Volume: calculated and measured

Eu5Sn3S12 (Pmc21). Calculations give 23.08 Å³/atom with r2SCAN meta-GGA. In the lab it is 22.83 Å³/atom (diffraction).

C4H8BF4LiO (P21/c). Calculations give 8.93 Å³/atom with r2SCAN+rVV10. In the lab it is 9.82 Å³/atom (110 K, diffraction).

K2ZrF6 (C2/c). Calculations give 14.37 Å³/atom with r2SCAN meta-GGA, 15.27 Å³/atom with DFT (PBE) and 14.38 Å³/atom with DFT (PBEsol). In the lab it is 14.49 Å³/atom (295 K, diffraction).

CaPtF6 (R-3). Calculations give 14.64 Å³/atom with r2SCAN meta-GGA, 15.3 Å³/atom with PET-OMAD-S (machine-learned potential) and 16.32 Å³/atom with DFT (PBE). In the lab it is 14.64 Å³/atom (diffraction).

KGdP4O12 (P21/c). Calculations give 13.47 Å³/atom with r2SCAN meta-GGA. Measurements give 13.55 Å³/atom (293 K, diffraction).

ErIrGe2 (Immm). Calculations give 18.61 Å³/atom with r2SCAN meta-GGA. Experiment gives 18.43 Å³/atom (diffraction).

NaGaGe2O6 (C2/c). Calculations give 11.54 Å³/atom with HSE06 hybrid DFT, 11.4 Å³/atom with r2SCAN meta-GGA and 11.5 Å³/atom with DFT (PBEsol). Experiment gives 11.46 Å³/atom (293 K, diffraction).

Ca2Co12P7 (P-6). Calculations give 11.81 Å³/atom with r2SCAN meta-GGA. Measurements give 12.17 Å³/atom (diffraction).